hybrid DFT (HSE06) predicts that MoFeO4 [I41md] has a theoretical Eg^dir of 1.62 eV, a density of 5.52 g/cm3 and an energy relative to competing phases of 91 meV atom⁻¹. Experiment gives MoFeO4 (β (MnMoO4 type, monoclinic), C2/m) a density of 4.368 g/cm³ (X-ray density).
DFT (r2SCAN) predicts that GeMoO4 [C2/m] has a density of 6.34 g/cm3, an energy relative to competing phases of 26 meV atom⁻¹, a cohesive energy of 5.42 eV atom⁻¹ and a N(EF) of 0.04 per eV per atom.
DFT (r2SCAN) predicts that In3Ni2Sc4Si [Pm] has a density of 5.88 g/cm3, an energy relative to competing phases of 100 meV atom⁻¹, a cohesive energy of 4.30 eV atom⁻¹ and a N(EF) of 0.53 per eV per atom.
r2SCAN+rVV10 gives PtCo2S3 [P-3m1] a largest local moment of 1.53 μB, a magnetization of 0.01 T, an unsigned degree of spin polarisation at EF of 10 % and a ferromagnetic stabilization energy relative to the lowest competing magnetic order of -15 meV per magnetic atom.
r2SCAN+U predicts that Ti4Mg11O16 [C2] has a stabilization energy of the best altermagnetic state over the best non-altermagnetic state of -2.6 meV per magnetic atom.
r2SCAN, by a search for non-collinear orders gives AlGaInMnO6 [P31m] a total magnetization from a noncollinear calculation of 0.00 μB per formula unit.
r2SCAN+rVV10 predicts that AgCu3PO2 [P1] (remark: the magnetic order is undecided) has a largest local moment of 0.72 μB, a magnetization of 0.03 T, an unsigned degree of spin polarisation at EF of 0.00 % and a ferromagnetic stabilization energy relative to the lowest competing magnetic order of 0.0 meV per magnetic atom.
r2SCAN+rVV10 predicts that the (10-11) facet of W3HfRb2O12 [R-3m] (remark: may be polar) has a surface energy γ of 1.5 J m-2.
DFT (r2SCAN) gives Mn2VC2 [Cmcm] a density of 6.35 g/cm3, a cohesive energy of 5.42 eV atom⁻¹ and a N(EF) of 0.403 per eV per atom.
r2SCAN+U gives CoBaP2O7 [P-1] an atomic volume of 13 A^3/atom. Experimentally, it has a volume of 12.73 Å³/atom (diffraction).
DFT (r2SCAN) gives AgTa3Si [P4/mbm] an atomic volume of 17 A^3/atom.
DFT (r2SCAN) gives Rh2Y3Sb3 [I4/mmm] a magnetization M of 0.0 μ_B/atom.
r2SCAN+rVV10 gives Bi2NiTcO6 [R3] a net moment per magnetic atom from an unconstrained noncollinear calculation of 0.50 μB.
r2SCAN+rVV10 gives Ge2TeS6 [C2] a theoretical bandgap of 2.0 eV.
DFT (r2SCAN) gives the (11-20) facet of Ru3CrSi2 [P-3m1] a surface energy γ of 2.3 J m-2.
r2SCAN+rVV10 predicts that AgC2Sb [P-1] has an atomic volume of 17 A^3/atom.
HSEsol gives CsRb5Te3 [Pnma] a theoretical Eg^dir of 2.55 eV, a theoretical fundamental gap including spin–orbit effects of 2.40 eV, a density of 3.81 g/cm3 and an energy relative to competing phases of 9 meV atom⁻¹.
r2SCAN+U predicts that rutile CoF2 has a largest local moment of 2.64 μB, a magnetization of 0.00 T and a ferromagnetic stabilization energy relative to the lowest competing magnetic order of -12 meV per magnetic atom. As measured, it has an ordered moment of 2.57 μB (for Co, at a low temperature).
DFT (r2SCAN) gives Sr3O6S [Cmc21] an atomic volume of 17 A^3/atom.
DFT (r2SCAN) predicts that VHf3Mg4N8 [R-3m] has an E_form of -1.5 eV atom⁻¹.
r2SCAN+U predicts that FeCdBiSrO6 [R3] has a largest local moment of 3.92 μB, a magnetization of 0.00 T and a ferromagnetic stabilization energy relative to the lowest competing magnetic order of -59 meV per magnetic atom.
r2SCAN+U gives VFeLu4O10 [P1] a density of 8.33 g/cm3.
DFT (r2SCAN) predicts that AlMo3O6 [P1] has an atomic volume of 11 A^3/atom.
DFT (r2SCAN) gives Er2MoO5 [P42/m] (remark: 4f moments left out) a magnetization M of 0.0 μ_B/atom.